[PBE] tungsten triselenide (space group P4/ncc) (remark: doubtful): cell length c = 13.48 Å
[PBE+D3(BJ)] AlB3N4 (space group P-6m2) (remark: doubtful): cell length c = 13.41 Å
[PBE] CoPtFe (space group I4mm) (remark: doubtful): cell length c = 10.20 Å
[PBEsol] BST50 (space group P4/mmm), biaxially strained by +2.4% in the (100) plane: cell length c = 8.054 Å, calculated density = 5.498 g/cm^3, nearest-neighbor distance averaged over all atoms = 2.136 Å, shortest bond length from Ti to its first coordination sphere = 1.939 Å, longest Ti–X distance (X = first-shell neighbor) = 2.054 Å, strain along the (100) plane normal = -1.444 %
[PBEsol] Cu3AgO2 (space group R-3m), pressurized to 16 GPa (remark: doubtful): cell length c = 9.071 Å
[PBE+D3(BJ)] Ga2In2SSe3 (space group P3m1), biaxially strained by -1% in the (0001) plane (remark: doubtful): cell length c = 16.36 Å
[rev-vdW-DF2] MoWS2Te2 (space group P-6m2), biaxially strained by +1% in the (10-10) plane: cell length c = 13.34 Å, calculated density = 7.661 g/cm^3, nearest-neighbor distance averaged over all atoms = 2.580 Å, shortest bond length from W to its first coordination sphere = 2.712 Å, longest W–X distance (X = first-shell neighbor) = 2.719 Å, strain along the (10-10) plane normal = -0.427 %
[PBE] Pt3Cd3Ga2 (space group Pmm2) (remark: doubtful): cell length c = 4.864 Å
[PBE] shandite-type Sn2Co3S2, biaxially strained by +4.5% in the (10-10) plane: cell length c = 13.76 Å, calculated density = 6.812 g/cm^3, nearest-neighbor distance averaged over all atoms = 2.325 Å, shortest bond length from Sn to its first coordination sphere = 2.661 Å, longest Sn–X distance (X = first-shell neighbor) = 3.068 Å, strain along the (10-10) plane normal = -3.225 % [measured: unstrained Sn2Co3S2 (rhombohedral, R-3m): a = 5.369, c = 13.175 Å (298 K), density = 7.23 g/cm³ (calculated from lattice parameters)]
[PBE] TiSnPb2O6 (space group I4/m), biaxially strained by -1% in the (100) plane: cell length c = 8.083 Å, calculated density = 8.598 g/cm^3, nearest-neighbor distance averaged over all atoms = 2.117 Å, shortest bond length from Sn to its first coordination sphere = 2.073 Å, longest Sn–X distance (X = first-shell neighbor) = 2.086 Å, strain along the (100) plane normal = 0.892 %
[PBE] PZT 50/50 (space group P4mm) (remark: doubtful): cell length c = 8.913 Å
[PBE] NaLaTi2O6 (space group I-42m), +1.2% biaxial strain in the (100) plane: cell length c = 7.970 Å, calculated density = 4.909 g/cm^3, nearest-neighbor distance averaged over all atoms = 2.086 Å, shortest bond length from Ti to its first coordination sphere = 1.968 Å, longest Ti–X distance (X = first-shell neighbor) = 2.000 Å, strain along the (100) plane normal = -0.903 %
[PBE] Ga5As4Sb (space group R3m), biaxially strained by -3% in the (10-10) plane: cell length c = 49.13 Å, calculated density = 5.338 g/cm^3, nearest-neighbor distance averaged over all atoms = 2.458 Å, shortest bond length from As to its first coordination sphere = 2.430 Å, longest As–X distance (X = first-shell neighbor) = 2.513 Å, strain along the (10-10) plane normal = 1.915 %
[PBEsol] TaVCN (space group P3m1), +3% biaxial strain in the (10-10) plane: cell length c = 5.652 Å, calculated density = 10.37 g/cm^3, nearest-neighbor distance averaged over all atoms = 2.136 Å, shortest bond length from N to its first coordination sphere = 2.123 Å, longest N–X distance (X = first-shell neighbor) = 2.244 Å, strain along the (10-10) plane normal = -1.724 %
[PBEsol] AlGaO3 (space group R3c), biaxially strained by +1.5% in the (10-10) plane: cell length c = 13.40 Å, calculated density = 5.169 g/cm^3, nearest-neighbor distance averaged over all atoms = 1.893 Å, shortest bond length from Al to its first coordination sphere = 1.881 Å, longest Al–X distance (X = first-shell neighbor) = 1.997 Å, strain along the (10-10) plane normal = -0.993 %
[PBE] PbFCl-type SrFBr, uniaxial strain ε = -3% along [110] (remark: doubtful): cell length c = 7.849 Å, average transverse strain = 1.751 % [measured: unstrained SrFBr (P4/nmm): a = 4.218, c = 7.337 Å]
[LDA] Ba2Cu3O4Cl2 (space group I4/mmm) (remark: doubtful): cell length c = 13.61 Å [measured: a = 5.517, c = 13.808 Å (diffraction)]
[PBEsol] Si2CGe (space group I-42d), biaxially strained by -1.5% in the (100) plane: cell length c = 9.475 Å, calculated density = 3.994 g/cm^3, nearest-neighbor distance averaged over all atoms = 2.033 Å, shortest bond length from Ge to its first coordination sphere = 2.351 Å, longest Ge–X distance (X = first-shell neighbor) = 2.355 Å, strain along the (100) plane normal = 1.120 %
[r²SCAN] In2Sc5YN8 (space group R3m), uniaxial strain ε = +4.5% along [11-20]: cell length c = 62.69 Å, calculated density = 5.481 g/cm^3, nearest-neighbor distance averaged over all atoms = 2.245 Å, shortest bond length from Y to its first coordination sphere = 2.339 Å, longest Y–X distance (X = first-shell neighbor) = 2.403 Å, average transverse strain = -0.880 %
[PBEsol] PbSnBa2O6 (space group P4/mmm), biaxially strained by -3% in the (100) plane: cell length c = 8.158 Å, calculated density = 8.133 g/cm^3, nearest-neighbor distance averaged over all atoms = 2.205 Å, shortest bond length from Ba to its first coordination sphere = 2.857 Å, longest Ba–X distance (X = first-shell neighbor) = 2.981 Å, strain along the (100) plane normal = 1.842 %
[PBE] TaVC2 (space group P-6), biaxially strained by +1.2% in the (11-20) plane: cell length c = 5.954 Å, calculated density = 9.578 g/cm^3, nearest-neighbor distance averaged over all atoms = 2.071 Å, shortest bond length from Ta to its first coordination sphere = 2.148 Å, longest Ta–X distance (X = first-shell neighbor) = 2.255 Å, strain along the (11-20) plane normal = -1.582 %
[rev-vdW-DF2] GeSc4Te7 (space group P-3m1) (remark: doubtful): cell length c = 23.74 Å
[PBEsol] HfNb3N4 (space group P-6m2), -0.75% biaxial strain in the (10-10) plane: cell length c = 10.91 Å, calculated density = 10.13 g/cm^3, nearest-neighbor distance averaged over all atoms = 2.184 Å, shortest bond length from Hf to its first coordination sphere = 2.221 Å, longest Hf–X distance (X = first-shell neighbor) = 2.227 Å, strain along the (10-10) plane normal = 0.440 %
[PBE] SnSi4C5 (space group I-4m2), biaxially strained by -0.75% in the (100) plane: cell length c = 22.52 Å, calculated density = 4.245 g/cm^3, nearest-neighbor distance averaged over all atoms = 1.924 Å, shortest bond length from Sn to its first coordination sphere = 2.125 Å, longest Sn–X distance (X = first-shell neighbor) = 2.128 Å, strain along the (100) plane normal = 0.267 %